Task: estimate the r2SCAN result for Fe$_6$GaSb$_3$ [R3m, no. 160].
Answer: magnetization M 1.50 μB/atom

Task: estimate the PBEsol result for Hf$_2$Ta$_2$C$_3$As [P6$_3$/mmc, no. 194].
Answer: crystallographic density D$_x$ 13.24 g/cm^3, decomposition energy ΔE$_d$ (compound minus competing phases) 45 meV per atom and electronic DOS g(E$_F$) 0.50 per eV per atom

Q: What does HSE06 give for SrCa$_2$CdO$_4$ [R-3m, no. 166]?
A: The calculated E$_g$ is 4.01 eV.

Q: What does r2SCAN give for K$_2$Pd$_3$Se$_4$ [Fmmm, no. 69]?
A: The calculated E$_g$ is 0.84 eV.

Task: estimate the r2SCAN result for the (100) surface of Sr2YTaO6 [P21/c].
Answer: specific surface energy 1.26 J/m^2

Task: estimate the HSE06 result for InSb$_3$(PO$_4$)$_6$ [Pc, no. 7].
Answer: calculated E$_g$ 4.93 eV

Q: What does r2SCAN give for Sc$_9$Hg$_4$B$_{16}$ [P-6m2, no. 187]?
A: The crystallographic density D$_x$ is 6.39 g/cm^3, the decomposition energy ΔE$_d$ (compound minus competing phases) is 19 meV per atom, the cohesive energy is 5.50 eV atom⁻¹ and the electronic DOS g(E$_F$) is 0.34 per eV per atom.

Task: estimate the r2SCAN result for Rb$_4$In$_2$SnTa$_2$O$_{12}$ [P-3m1, no. 164].
Answer: crystallographic density D$_x$ 6.98 g/cm^3 and decomposition energy ΔE$_d$ (compound minus competing phases) 53 meV per atom

Q: What does r2SCAN give for the (02-1) surface of CuP15 [P-1]?
A: The specific surface energy is 0.14 J/m^2.

As measured, GeO2 (rutile, P42/mnm) has a band gap of 4.68 eV (10 K, optical absorption).
Q: What does r2SCAN give for GeO$_2$ [P2/m, no. 10]?
A: The calculated E$_g$ is 2.01 eV.

Task: estimate the r2SCAN+rVV10 result for BaTaNiSe3 [Cmcm].
Answer: bulk elastic modulus 73 GPa

Q: What does r2SCAN give for LaYCu$_4$ [C2/m, no. 12]?
A: The bulk elastic modulus is 62 GPa.

Task: estimate the r2SCAN+rVV10 result for chalcopyrite-type ZnSiP$_2$.
Answer: volume per atom 18.8 A^3/atom

Q: What does r2SCAN give for the (100) surface plane of Ni$_5$Pt$_3$O$_{12}$ [P1, no. 1]?
A: The H$_2$O adsorption energy (r2SCAN) is -1.18 eV, the NH$_3$ adsorption energy (r2SCAN) is -1.89 eV and the r2SCAN adsorption energy difference (H$_2$O minus NH$_3$) is 0.71 eV.

Task: estimate the r2SCAN result for the (02-21) surface plane of Pt$_2$Ga$_3$ [P-3m1, no. 164].
Answer: work function φ 4.39 eV

Task: estimate the r2SCAN+rVV10 result for LiTeOF$_5$ [P1, no. 1].
Answer: E$_{ST}$ (hole) 1.42 eV and depth of the hole polaron level 2.93 eV

Q: What does r2SCAN give for KIr$_4$Si$_3$ [P4/mmm, no. 123]?
A: The crystallographic density D$_x$ is 10.31 g/cm^3, the decomposition energy ΔE$_d$ (compound minus competing phases) is 95 meV per atom, the cohesive energy is 5.93 eV atom⁻¹ and the electronic DOS g(E$_F$) is 0.24 per eV per atom.

Task: estimate the r2SCAN+rVV10 result for AgIrTe$_4$ [P2/m, no. 10].
Answer: magnetization M 0.00 μB/atom

Task: estimate the r2SCAN result for the (13-3) surface of CuSi2N3 [Cc].
Answer: specific surface energy 2.08 J/m^2

Task: estimate the r2SCAN result for BaGeN2 [C2/c].
Answer: calculated E$_g$ 2.03 eV

Task: estimate the HSE06 result for K$_2$SnO$_3$ [Pnma, no. 62].
Answer: calculated min. direct gap 3.99 eV

Task: estimate the r2SCAN result for the (10-1) surface plane of Zn$_2$PtO$_4$ [P2/c, no. 13] (remark: may be polar).
Answer: specific surface energy 1.46 J/m^2

Q: What does r2SCAN give for the (10-11) surface plane of Ba$_{13}$Au$_{14}$Bi$_{14}$ [P-3, no. 147]?
A: The work function φ is 3.77 eV.

Task: estimate the r2SCAN result for HfZrCN [P4/mmm].
Answer: E$_{form}$ -1.55 eV atom⁻¹

Q: What does r2SCAN give for the (20-21) surface of Hf2SiC [P63/mmc]?
A: The specific surface energy is 2.07 J/m^2.

Task: estimate the r2SCAN result for Sr$_3$Ge$_2$ [P4/mbm, no. 127].
Answer: E$_{form}$ -0.59 eV atom⁻¹

Task: estimate the r2SCAN result for LiCu3 [I4/mmm].
Answer: crystallographic density D$_x$ 7.10 g/cm^3, decomposition energy ΔE$_d$ (compound minus competing phases) 25 meV per atom, cohesive energy 3.32 eV atom⁻¹ and electronic DOS g(E$_F$) 0.29 per eV per atom

Q: What does r2SCAN give for the (11-23) surface plane of WMoO$_6$ [R3m, no. 160] (remark: may be polar)?
A: The specific surface energy is 1.04 J/m^2.

Task: estimate the r2SCAN result for Ni$_4$GeSi [Pnma, no. 62].
Answer: bulk elastic modulus 183 GPa

Task: estimate the HSE06 result for FeGe16Si6O44(PO4) [P1].
Answer: calculated E$_g$ 4.90 eV

Task: estimate the r2SCAN result for Sr5V3O13 [P-6].
Answer: E$_{form}$ -3.05 eV atom⁻¹

Task: estimate the PBEsol result for RhIn$_3$Te [Pnma, no. 62].
Answer: E$_{form}$ -0.19 eV atom⁻¹